| Formula | Space group | Theory | Mean atomic volume [Å³ per atom] | observed |
|---|---|---|---|---|
| NiTa2O6 | Pbcn | r2SCANh | 11.1 | NiTa2O6 (P42/mnm): volume = 11.33 Å³/atom (diffraction) |
| MgCdInAsSe2 | P3m1 | r2SCAN | 27.9 | - |
| RbSbSiO5 | Pna2_1 | r2SCAN | 14.5 | - |
| MgGe2Si2Se2 | R-3m | HSE06+D3 | 21.4 | - |